Computed values

W2Se3S (Cm); optB88-vdW (remark: doubtful); CBM effective mass 0.47 m_e
GST-124(10$\bar{1}$1) surface (R$\bar{3}$m), 7.6 Å thin film; DFT-r2SCAN; surface energy per unit area 0.20 J/m^2
Ga2AlSb3 (P3m1), Mg substituting for Al (site 1 of 2), 1 in 6; PBE+D3 (remark: doubtful: it includes the strain energy of another functional's geometry); substitution energy 0.26 eV
bcc elemental potassium(001) surface, 7.8 Å thin film; DFT (LDA); theoretical energy gap 0.00 eV [experimental value: bulk K (Im-3m): band gap 0 eV (a metal, no gap)]
MnP-type nickel monosilicide; LDA (VWN); theoretical energy gap 0.00 eV [experimental value: band gap 0 eV (a metal, no gap)]
calcite-type indium(III) borate; revTPSS; mean atomic volume 10.7 A^3/atom [experimental value: volume 10.36 Å³/atom (296 K, diffraction)]
GaAlO$_{3}$ (R3c), neutral missing Ga atom, 40 atoms/cell; optB88-vdW; M$_{tot}$ per cell 3 Bohr magnetons; maximum site-projected spin moment 0.433 Bohr magnetons
platinum disulphide (P$\bar{3}$m1), sheet, 3L; HSEsol; theoretical lowest direct band-gap energy E$_{dir}$ 1.691 eV
CrF3 (R-3c); DFT-PBEsol; maximum site-projected spin moment 2.819 Bohr magnetons [experimental value: ordered moment 3 μB (for Cr, 4.2 K)]
MgBi2O6 (P42/mnm), (100) surface, 7.3 Å film; r2SCAN0; VBM depth below vacuum 9.55 eV
ordered K$_{0.5}$Na$_{0.5}$H(110) surface (P4/mmm), 15.4 Å thin film; DFT-HSE06; theoretical energy gap 3.67 eV
In$_{2}$Te$_{2}$S(010) surface (Cm), 4.3 Å thin film; DFT-PBE; theoretical energy gap 1.61 eV